Calculated properties

At the DFT (r2SCAN) level, the (100) facet of ReNb₇Ta₇IrO₄₀ (space group P1) (remark: may be polar) shows a specific surface energy of 0.81 J/m2.
At the r²SCAN+rVV10 level, Bi₁₅RuSc₃₂Sb₁₆ (space group Pm-3m) shows a computed electronic band gap of 0.00 eV.
According to DFT (r2SCAN), W7N8 (space group Cmmm) has a magnetic moment per atom of 0.00 μ_B/atom.
At the hybrid DFT (HSE06) level, Mg2Nb5Ir5Zn3Sb2 (space group Imm2) shows a computed electronic band gap of 0.66 eV.
At the DFT (r2SCAN) level, Ta₅La₄PbCs₃O₂₁ (space group P1) shows a volume per atom of 18.1 Å3/atom.
At the band alignment in G0W0 (on r²SCAN's bands) level, the (010) facet of Cs₂Ge₂SiO₇ (space group Cc) shows an ionization energy (G0W0) of 5.89 eV and an EA (G0W0) of -0.26 eV.
At the r²SCAN+rVV10 level, ScOF (space group P4₂/m) shows a ρ of 3.59 g/cc, a formation energy ΔEcp relative to the most competing phases of 69 meV per atom and an energy of cohesion of 6.71 eV per atom.
According to r²SCAN+rVV10, the (0001) surface of HfW17S36 (space group P-6m2) has a specific surface energy of 0.20 J/m2.
According to r²SCAN+rVV10, Cs2WO4 (space group C2) has a volume per atom of 22.9 Å3/atom.
At the DFT (r2SCAN) level, HgAu (space group R-3m) shows a ρ of 16.71 g/cc, an energy of cohesion of 1.84 eV per atom and a DOS(EF) of 0.321 per eV per atom.
At the r²SCAN+rVV10 level, NiSrBN (space group P4/nmm) shows a volume per atom of 13.0 Å3/atom.
As measured, GeSe (Pnma) has a volume of 22.57 Å³/atom (diffraction). At the r²SCAN+D4 level, GeSe (space group Pmn2₁) shows a volume per atom of 23.8 Å3/atom.
At the r²SCAN+rVV10 level, YNiSi2 (space group Cmcm) shows a ΔHf of -0.89 eV per atom.
According to DFT (r2SCAN), IrHf₂LuGeAs (space group Pmmn) has a ρ of 12.25 g/cc, a formation energy ΔEcp relative to the most competing phases of 85 meV per atom, an energy of cohesion of 6.24 eV per atom and a DOS(EF) of 0.38 per eV per atom.
According to hybrid DFT (HSE06), CdGeN₂ (space group I-42d) has a computed electronic band gap of 2.05 eV.
According to DFT (r2SCAN), Hg₂V₉B₁₆ (space group P-6m2) has a ρ of 7.02 g/cc, a formation energy ΔEcp relative to the most competing phases of 67 meV per atom, an energy of cohesion of 5.94 eV per atom and a DOS(EF) of 0.45 per eV per atom.
At the DFT (r2SCAN) level, GeTa₁₃Mo₇Se₃₉ (space group Pm) shows a ΔHf of -0.83 eV per atom.
At the r²SCAN+rVV10 level, Li2Ca2MgSn2Te6 (space group R-3m) shows a magnetic moment per atom of 0.00 μ_B/atom.
According to DFT (r2SCAN), GaCo₄Ge₅ (space group P-3m1) has a computed electronic band gap of 0.00 eV.
At the DFT (r2SCAN) level, MnAs₂ (space group Pa-3) shows a bulk modulus B of 82 GPa.
According to r²SCAN+rVV10, Zn2TeSe (space group I-42d) has a magnetic moment per atom of 0.00 μ_B/atom.
At the DFT (r2SCAN) level, Al₁₄Ga₈Mg₃Sr₈Li₇N₃₁ (space group P1) shows a ρ of 4.25 g/cc, a formation energy ΔEcp relative to the most competing phases of 36 meV per atom and an energy of cohesion of 4.63 eV per atom.
At the r²SCAN+rVV10 level, InCd₄AgTe₂Se₄ (space group C2) shows a computed direct band gap of 0.59 eV.
According to DFT (r2SCAN), the (10-11) surface of Mg2IrCu3 (space group R-3m) (remark: on (10−11), next to Cu and Mg) has a final-state energy for CH₄ dissociation onto adjacent sites (r2SCAN) of 0.22 eV.
According to r²SCAN+rVV10, Ag₃LaSe₃ (space group R-3) has a computed electronic band gap of 1.33 eV.
At the DFT (r2SCAN) level, Al₈Rh₉Mo₆₃ (space group P4/mmm) shows a volume per atom of 15.2 Å3/atom.
According to DFT (r2SCAN), Ni₇Sc₃B₂ (space group R-3m) has a magnetic moment per atom of 0.00 μ_B/atom.
At the a learned potential, on a structure that the potential relaxed and DFT didn't level, BePt₈Ru₈Sc₁₅ (space group F-43m) shows a volume of the MLFF-optimized structure without DFT optimization of 16.22 Å3/atom, an E_f (MLIP energy and geometry, not DFT-relaxed) of -0.941 eV per atom and a MLP-predicted formation energy with respect to competing phases for a structure relaxed by the MLP only, without DFT of 36 meV per atom.
At the DFT (r2SCAN) level, the (11-23) facet of CoFe₃Sc₂ (space group R-3m) shows a specific surface energy of 2.15 J/m2.
At the DFT (r2SCAN) level, Ti₁₆PtMg₁₅O₄₈ (space group P1) shows a ρ of 4.23 g/cc, a formation energy ΔEcp relative to the most competing phases of 50 meV per atom and an energy of cohesion of 6.16 eV per atom.
According to hybrid DFT (HSE06), Cs2KYH4F2 (space group I4/mmm) has a computed electronic band gap of 3.78 eV.
At the r²SCAN+rVV10, with faces that a learned potential relaxed and DFT didn't level, MgYLa₂O₅Cl (space group Pcca) shows an E_f (5 nm NP, from slabs relaxed by MLIP, not DFT) of -3.432 eV per atom.